First-principles data

Formula; Space group; System; Method; Remark; Result; experimental value
MgZn₅Se₄Te₂; P31m, trigonal; -; GLLB-SC; -; effective mass of electrons 0.14 m_e; -
Ba₅InAl₅; P6̄m2, hexagonal; Ga-for-Al substitution (Ga_Al) (4-fold site), sublattice concentration 1/15; GGA-PBEsol; -; density of states N(E) averaged over approximately EF ± 0.4 eV 0.660 states/eV per atom; -
Pt₂Se₃Te; C2/m, monoclinic; ultrathin sheet, 2-layer slab; HSE06; doubtful: this k-mesh is coarse for a metal; E_vac − E_CBM 4.4 eV; -
Nb₁₃Rh₃; Amm2, orthorhombic; Au-for-Rh substitution (Au_Rh) (next to 12 Nb and 2 Rh), sublattice concentration 1/6; N12; -; density of states N(E) averaged over approximately EF ± 0.4 eV 0.890 states/eV per atom; -
TmPtSb; F-43m; -; SevenNet-0 (machine-learned potential); -; mean atomic volume 24 A^3/atom; -
BiTeS (001); C2/m, monoclinic; 5.6 Å slab; GGA-PBEsol; -; calculated electronic band gap 0.8 eV; -
NbN; P6̄2m, hexagonal; neutral N self-interstitial (Nᵢ), supercell of 36 atoms, under nitrogen-rich conditions; r2SCAN+SOC; -; defect formation energy 1.0 eV; -
Ti₂Rh₆B (111); Fm3̄m, cubic; 4.5 Å slab; GGA-PBEsol; -; calculated electronic band gap 0.0 eV; -
n = 2 Ruddlesden–Popper Sr₃Ti₂O₇; -; Ga-for-Ti substitution (Ga_Ti), sublattice concentration 1/8; HSE06; doubtful; total magnetic moment per cell 1 μB; -
ZrS₃; P2₁/m, monoclinic; -; rVV10; -; "a-axis lattice constant 5.188 angstrom; cell length b 3.672 angstrom; unit-cell parameter c 9.052 angstrom"; a = 5.134, b = 3.636, c = 9.003 Å (powder XRD, on the paper's own axes)
PbCd3S4; Pm; neutral Cd vacancy (site 1 of 3), 32-atom cell; r²SCAN; -; "total magnetic moment per cell 2 μB; maximum local spin moment 0.494 μB"; -
Hf₂ZrCu₅; I4/mmm, tetragonal; -; MACE-MPA-0 (machine-learned potential); -; ΔEf -0.1 eV per atom; -
NiAg₂Cu₄ (100); I4mm, tetragonal; 4.1 Å slab; LDA; -; calculated electronic band gap 0.0 eV; -
Ag6SnSb; P-6m2; -; PBEsol+D3; -; calculated electronic band gap 0.0 eV; -
Sr₂GeO₄; Fddd, orthorhombic; -; MACE-MPA-0 (machine-learned potential); -; ΔEf -2.7 eV per atom; -
TaRuNi₄; F4̄3m, cubic; neutral Ni vacancy defect (Vac_Ni), 24-atom simulation cell; r²SCAN; -; "mean radial displacement of the defect's first coordination shell (positive outward) -0.090 angstrom; maximum host-atom displacement Δr_max 0.109 angstrom"; -